compound  space group  system  functional  result  measured
rock-salt SnTe  Fm-3m  -  DFT-PBEsol  Voigt–Reuss–Hill shear modulus 32.08 GPa; VRH Young's modulus 78.89 GPa; c11 142.1 GPa; c12 1.88 GPa; c44 17.84 GPa; ν_VRH 0.230  shear modulus = 19.7 GPa (ultrasonic pulse echo), Young's modulus = 51.2 GPa (ultrasonic pulse echo), C11 = 109.3 GPa (298 K), C12 = 7.5 GPa (298 K), C44 = 11.33 GPa (rock salt, 300 K), Poisson's ratio = 0.267 (isotropic average of measured elastic constants)
PbMg4SeTe4  I4/mmm, #139  at p = 4 GPa  HISS+SOC  calculated lowest direct band-gap energy E_dir 1.016 eV  -
alpha-SeO2  -  -  vdW-DF-cx  calculated VBM–CBM gap 3.6 eV  -
HfScTa4  F-43m, #216  -  DFT-HSE06  enthalpy of formation 0.2 eV per atom  -
LiCuGa2SeS3  P1, #1  -  DFT-r2SCAN  mean atomic volume 20 Å^3/atom  -
ordered Ba0.25Ca0.75Te  P4/mmm, #123  at p = 2 GPa  DFT-r2SCAN  calculated lowest direct band-gap energy E_dir 1.748 eV  -
LiMgTeI  R3m, #160  -  PBEsol+D3(BJ)  average electron effective mass 0.21 m_0  -
KLiS  P-6m2  -  DFT-PBEsol  low-frequency dielectric constant 8  -
FeCu2Al4  I4/mmm, #139  -  WC+SOC  density of states within about 0.2 eV of the Fermi energy 0.474 states/eV per atom  -
CaVZnF6  P312  +3.6% biaxial strain in the (0001) plane  PBEsol+SOC  largest atomic spin magnetic moment 2.651 μ_B; largest absolute orbital contribution to an atom's magnetic moment 0.046 μ_B  -
PdCuS2  Pmna, #53  -  DFT-PBEsol  density of states within about 0.2 eV of the Fermi energy 0.276 states/eV per atom; Voigt–Reuss–Hill shear modulus 13.18 GPa; VRH Young's modulus 37.88 GPa; ν_VRH 0.437; longitudinal wave velocity of the polycrystalline aggregate 4.654 km s⁻¹; polycrystalline shear wave velocity 1.559 km s⁻¹  -
MgZn2F6  P-31m, #162  at p = 8 GPa  DFT-r2SCAN  min. optical phonon freq. at Γ (imag. as negative) 60.24 cm-1; ε∞ (isotropic average) 2.284; mean long-wavelength refractive index 1.511  -
LiRh2Al  Fm-3m, #225  -  GAM  min. optical phonon freq. at Γ (imag. as negative) 189.2 cm-1  -
TlAgSe  P4/nmm, #129  -  SG4  enthalpy of formation -0.2 eV per atom  TlAgSe (phase not stated): formation enthalpy = -75.8 kJ/mol (298 K, EMF)
macedonite (PbTiO3)  -  -1.2% axial strain in the [100] direction  MS-B86bl  mean atomic volume 14 Å^3/atom  unstrained PbTiO3 (P4mm): volume = 12.66 Å³/atom (90 K, diffraction)
P3O4Br  P4/mmm, #123  -  DFT (LDA)  enthalpy of formation -0.9 eV per atom  -